Computed values

trigonal Hf$_3$TiC$_2$Te$_2$ (P$\bar{3}$m1) was studied in SevenNet-l3i5 (machine-learned potential), where its average volume per atom equals 17.3 Å3/atom.
rutile RuO$_2$ (biaxially strained by -0.5% in the (110) plane) was studied in AM05, where its average volume per atom equals 10.2 Å3/atom. When unstrained RuO2 (P42/mnm) is measured, the volume is 10.45 Å³/atom (diffraction).